Task: estimate the vdW-DF3-opt1 result for AgSbTe2 (Cmmm).
Answer: cell volume per atom 27.3 A^3/atom
Experiment gives AgSbTe2 (P4/mmm) a volume of 27.91 Å³/atom (293 K, diffraction).

Q: What does HSE06 give for Cr3Si-type Nb3Pt (-2% isotropic strain within the (110) plane)?
A: The cell volume per atom is 16.7 A^3/atom.
In the lab, unstrained Nb3Pt (Pm-3n) shows a volume of 16.96 Å³/atom (diffraction).

Task: estimate the r2SCAN+rVV10 result for C6Br6 (P21/c).
Answer: cell volume per atom 20.5 A^3/atom

Task: estimate the PET-OMat-S (machine-learned potential) result for CaFeAs2O6 (R3).
Answer: cell volume per atom 15.3 A^3/atom

Q: What does HSE06 give for SiGe (P-6m2) (+0.75% isotropic strain within the (10-10) plane)?
A: The cell volume per atom is 21.6 A^3/atom.

Q: What does PBEsol give for CdHgGe2P3As (P1)?
A: The cell volume per atom is 22.8 A^3/atom.

Q: What does r2SCAN+D3(BJ) give for Nb2WMoSe8 (Pmm2) (+2.25% uniaxial strain along [100])?
A: The cell volume per atom is 21.6 A^3/atom.

Q: What does HSE06 give for K4WO5 (I4) (+1% isotropic strain within the (110) plane)?
A: The cell volume per atom is 18.2 A^3/atom.

Q: What does HISS give for Sr2Pd3AuBi4 (P-4m2)?
A: The cell volume per atom is 25.9 A^3/atom.

Q: What does HSE06 give for BaSrCa4P4 (C2/m)?
A: The cell volume per atom is 29.8 A^3/atom.

Q: What does LDA give for CrNi3 (I4/mmm)?
A: The cell volume per atom is 10.2 A^3/atom.

Task: estimate the SevenNet-0 (machine-learned potential) result for Ti3TaCu3 (R3m).
Answer: cell volume per atom 15.4 A^3/atom

Q: What does HSE06 give for CuBC4N4 (P-43m)?
A: The cell volume per atom is 16.1 A^3/atom.

Q: What does r²SCAN give for In3GaPAs3 (R3m) (pressure: 4 GPa)?
A: The cell volume per atom is 24.9 A^3/atom.

Q: What does r2SCAN+rVV10 give for PdSiSe3 (C2/m) (uniaxial [100] strain of -2%)?
A: The cell volume per atom is 23.7 A^3/atom.

Q: What does PET-MAD-S 1.6 (machine-learned potential) give for NbRu4Al3 (P4/mmm)?
A: The cell volume per atom is 13.9 A^3/atom.